DFT results

Crystal; Symmetry; Case; experiment; Theory; Remark; Result
gamma-CuI; F-43m; external pressure of 2 GPa; CuI (F-43m) at ambient pressure: band gap = 2.95 eV (298 K); GW (G0W0@PBE); -; theoretical minimum vertical band gap 2.280 eV
Al4NSb3; I-42m; -; -; r2SCAN; -; theoretical minimum vertical band gap 0.686 eV
Cs4AgI3; Cmmm; -; -; HSE06; -; theoretical minimum vertical band gap 2.622 eV
ZnHfN2; I-42d; under biaxial strain of +2.4% in the (001) plane; -; QSGW; -; theoretical minimum vertical band gap 4.308 eV
Ba2LaSbO6; Fm-3m; -; -; SCAN; -; theoretical minimum vertical band gap 4.842 eV
FrBa2F5; I4/mmm; in the unit cell of FrPb2F5; -; DD-r²SCANH; -; theoretical minimum vertical band gap 10.43 eV
Sr2Li2HfSe5; C2/m; under biaxial strain of -1% in the (001) plane; -; HSE06; -; "theoretical minimum vertical band gap 1.848 eV; E(ε) − E(0) 1.474 meV per atom; average of the two in-plane principal stresses (tension taken as positive) -0.976 GPa"
Rb2Pt3Te4; Fmmm; -; -; DD-r²SCANH; -; theoretical minimum vertical band gap 1.863 eV
rock-salt MgSe; -; -; MgSe (zinc blende, F-43m): band gap = 4.05 eV (300 K); QSGW; -; theoretical minimum vertical band gap 4.596 eV
CdGa4Sb4Te; R3m; -; CdGa4Sb4Te (alloy, F-43m): band gap = 0.8 eV (300 K, handbook value); HSE06; -; theoretical minimum vertical band gap 0.675 eV
LiRhS2; P-3m1; -; -; HSE06; -; theoretical minimum vertical band gap 2.241 eV
AgLi4NBr2; R-3m; -; -; LDA; -; theoretical minimum vertical band gap 0.445 eV
Al4PAs2Sb; P-42m; +1.2% uniaxial strain along [110]; -; DSH; -; theoretical minimum vertical band gap 1.243 eV
BeZn2O3; Imm2; -; -; SCAN+rVV10; -; theoretical minimum vertical band gap 2.255 eV
Ga4AlSb4As; Imm2; -; -; LDA; -; theoretical minimum vertical band gap 0.244 eV
Li3MoO3F3; R3; -; -; HSE06; -; theoretical minimum vertical band gap 5.913 eV
wurtzite ZnTe; P63mc; +3% biaxial strain in the (11-20) plane, other dimensions held; ZnTe (P63mc): band gap = 2.3 eV (nanostructure, micro-photoluminescence of single nanowires at room temperature); GLLB-SC; -; theoretical minimum vertical band gap 1.394 eV
AgBr3; R-3m; -; -; HSE06; -; theoretical minimum vertical band gap 1.546 eV
Be3Hg2SSe4; R3m; -; -; HSE06; -; "theoretical minimum vertical band gap 0.766 eV; hole effective mass (harmonic mean over directions) 0.333 m₀"
Ca2P2O7; C2/m; -; -; TPSS; -; theoretical minimum vertical band gap 6.010 eV
Cs2Bi2O5; P1; uniaxial [100] strain of -2.25%; -; GW (G0W0@PBEsol); -; theoretical minimum vertical band gap 2.803 eV
AgBO2; Cc; -; -; GW (G0W0@r²SCAN); -; theoretical minimum vertical band gap 3.297 eV
Ga2B2AsP3; Pm; -; -; r²SCAN-L; -; theoretical minimum vertical band gap 0.776 eV
W4S7Se; Cm; -; -; rVV10; -; theoretical minimum vertical band gap 1.441 eV
baddeleyite-type TiO2; P21/c; -; TiO2 (anatase, I41/amd): smallest direct gap = 3.5 eV; DD-RSH-CAM; -; theoretical minimum vertical band gap 4.711 eV
YAgS2; Pmm2; -; -; HSE06; doubtful; theoretical minimum vertical band gap 1.821 eV
Al4PAs3; P-4m2; -; -; revM06; -; theoretical minimum vertical band gap 3.340 eV
wurtzite AlN; -; uniaxial [0001] strain of -1%; unstrained AlN (adamantine, P63mc): band gap = 6.2 eV (300 K); LDA; -; theoretical minimum vertical band gap 4.279 eV
Rb2Mg2AsSb; P4mm; -; -; r2SCAN; -; theoretical minimum vertical band gap 1.521 eV
CuCNS; P63mc; +5.4% shear strain between [0001] and [1-100]; CuCNS (rhombohedral beta-CuCNS, R3m): smallest direct gap = 3.84 eV (film, UV-vis absorption); rSCAN; -; theoretical minimum vertical band gap 2.679 eV
MgCd3SeTe3; P3m1; +0.75% uniaxial strain along [11-20]; -; r2SCAN; -; theoretical minimum vertical band gap 1.019 eV
CsLiTe; P-6m2; -; -; HSE12; -; theoretical minimum vertical band gap 3.146 eV